DFT results

HSE06 run on PtMnSe3S [Pm] finished: magnetic moment = 0.50 μ_B/atom
LAK run on SrPt2O6 (strontium platinum oxide) [P-31m], neutral Pt interstitial (Pt(i)), 27-atom cell, from the pure elements (remark: doubtful: it includes the strain energy of another functional's geometry) finished: E_form = -1.77 eV
GGA-PBEsol run on Ga3NP2 (010) surface [Imm2], 5.5 Å film finished: IP = 5.54 eV
r²SCAN run on Mg-Y-Cu compound Mg3YCu8 [P1], neutral antisite Mg on the Cu sublattice (Mg(Cu)) (site 1 of 4), 36-atom cell finished: D(E) averaged from about 0.4 eV below to about 0.4 eV above EF = 0.430 states/eV per atom
GAM run on Au-Cu-Sn-Bi compound Au2Cu2SnBi [I4mm], Ag-on-Au substitution (Ag(Au)) (next to 1 Au, 4 Bi, 4 Cu and 1 Sn), 1 in 10 (remark: doubtful: it includes the strain energy of another functional's geometry) finished: energy of substitution = 0.28 eV
GGA-PBEsol run on Ga6In3As8Te [Cm], middle pair (remark: doubtful) finished: pairwise interaction energy ΔE_int (positive = repulsive) = 0.260 eV
SevenNet-l3i5 (machine-learned potential) run on Ca-Y-Ir-Zn compound CaYIrZn [C2] finished: volume = 23.4 Å^3/atom
HSEsol run on TiNi2Si6 [P-3m1], (10-10) surface, 9.6 Å film finished: E_vac − EF = 4.99 eV
r²SCAN run on Ba2Cd2Sb3 (barium cadmium antimonide) [C2/m], In-on-Cd substitution (In(Cd)) (site 1 of 2), 1 in 8 finished: calculated HOMO-LUMO gap = 0.000 eV
GGA-PBEsol run on Zr5CuSb3 (zirconium copper antimonide) [P63/mcm] finished: D(E) averaged from about 0.4 eV below to about 0.4 eV above EF = 0.594 states/eV per atom
HSE06 run on VB3 (vanadium boride) [C2/m] finished: D(E) averaged from about 0.2 eV below to about 0.2 eV above EF = 0.141 states/eV per atom
HSE06 run on La-Au-Ag-Ga compound LaAu4AgGa2 [R-3m], (11-20)-oriented surface, 8.9 Å film (remark: doubtful: it includes the strain energy of another functional's geometry) finished: γ_surf = 0.85 J m-2
GGA-PBEsol run on Ca4S3 (calcium sulfide) [R-3m], (11-20)-oriented surface, 9.9 Å film finished: D(E) averaged from about 0.2 eV below to about 0.2 eV above EF = 0.415 states/eV per atom
GGA-PBEsol run on CaLa2Cu4Si4 (calcium lanthanum copper silicide) [Immm], neutral antisite Cu on the Si sublattice (Cu(Si)) (3-fold site), 33-atom cell finished: D(E) averaged from about 0.4 eV below to about 0.4 eV above EF = 0.483 states/eV per atom
MS-PBEl run on Li2RbCsSiO4 [P-1] (remark: doubtful: it includes the strain energy of another functional's geometry) finished: formation energy = -2.16 eV/atom
HSE06 run on Co2PdNiTe6 [R3], neutral Co vacancy (next to 1 Pd and 6 Te), 30-atom cell finished: D(E) averaged from about 0.4 eV below to about 0.4 eV above EF = 0.457 states/eV per atom
r²SCAN run on ZnCu2GeS2Se2 [P1] finished: calculated Eg = 0.44 eV; vs lab value: ZnCu2GeS2Se2 (alloy, I-4): band gap = 1.69 eV (film, external quantum efficiency edge)
r²SCAN+rVV10 run on chromium selenide bromide (CrSeBr) [P3m1], free-standing 2D crystal, 1 layer (remark: doubtful) finished: IP = 5.89 eV
GGA-PBEsol run on CsLi2Sb (cesium lithium antimonide) [Pmmn] finished: calculated largest spacing between adjacent energy levels near the Fermi level = 0.876 eV, calculated HOMO-LUMO gap = 0.876 eV
GGA-PBEsol run on Fe-Co compound Fe6Co [R-3], (11-20)-oriented surface, 15.7 Å film finished: γ_surf = 3.14 J m-2
r²SCAN run on Ba-Zn-In-Sn compound BaZn2InSn [P4/nmm] finished: D(E) averaged from about 0.2 eV below to about 0.2 eV above EF = 0.322 states/eV per atom
GGA-PBEsol run on Ta-V-Mo compound TaVMo [P4/nmm], (100)-oriented surface, 7.8 Å film finished: γ_surf = 3.07 J m-2
OFR2 run on Sr2Pd6Ge3 [P31m], Zr substituting for Sr, 1 in 6 (remark: doubtful: it includes the strain energy of another functional's geometry) finished: energy of substitution = 0.60 eV
MACE-MPA-0 (machine-learned potential) run on Y-Hf-Ni compound YHfNi [P4/nmm] finished: second-order elastic constant C44 = 21.75 GPa, Poisson's ratio νH in the Hill approximation = 0.331, longitudinal wave velocity of the polycrystalline aggregate = 3.790 km s⁻¹, polycrystalline shear wave velocity = 1.905 km s⁻¹, Debye temperature from elastic wave velocities = 227.6 K